Calculated properties

[r2SCAN+rVV10] orthorhombic NaSiB6 in #64: net spin moment = 0.00 μB per atom
[HSE06] double perovskite Y2CoMnO6 (remark: without LO-TO splitting): highest-frequency Γ mode without LO–TO splitting = 664 cm-1 [observed: highest zone-centre phonon 634 cm⁻¹ (polycrystal, 10 K, Raman)]
[r2SCAN+rVV10] hexagonal CsSc18As12Te9 in #189: density = 4.81 g/cm³, formation energy ΔEcp relative to the most competing phases = 60 meV per atom, cohesive energy = 4.90 eV per atom, N(EF) = 0.32 per eV per atom
[HSE06] rhombohedral BaHgO2 in #166: net spin moment = 0.00 μB per atom
[r²SCAN] tetragonal Ni8Ru in #139, hydrogen in an interstitial position (H_i): interstitial hydrogen binding energy = -0.21 eV, volume change on inserting one H atom = 2.0 Å3, change in total magnetization of the cell upon insertion of one H atom = -0.39 Bohr magnetons, net magnetic moment reduction caused by one added H atom = 0.39 Bohr magnetons
[r2SCAN+rVV10] Nb2KrF12 in P-1: ΔEf = -2.70 eV per atom
[r²SCAN] cubic Ba2HfTiO6 in #225: bulk elastic modulus = 176 GPa
[r²SCAN] rhombohedral Na4CaSc(PO4)3 in #161: cell volume per atom = 12.7 Å³/atom
[r²SCAN] Sr12PbBi5PtSc5O36 in P1, (110) surface (remark: may be polar): surface energy σ = 1.25 J m⁻²
[r²SCAN] tetragonal BeSiB2 in #131: cell volume per atom = 9.6 Å³/atom
[r2SCAN+D4] trigonal PoTe2 in #164: shear modulus μ = 14 GPa, modulus of elasticity = 36 GPa
[r²SCAN] monoclinic CsNaLiAlO3 in #9: ΔEf = -2.27 eV per atom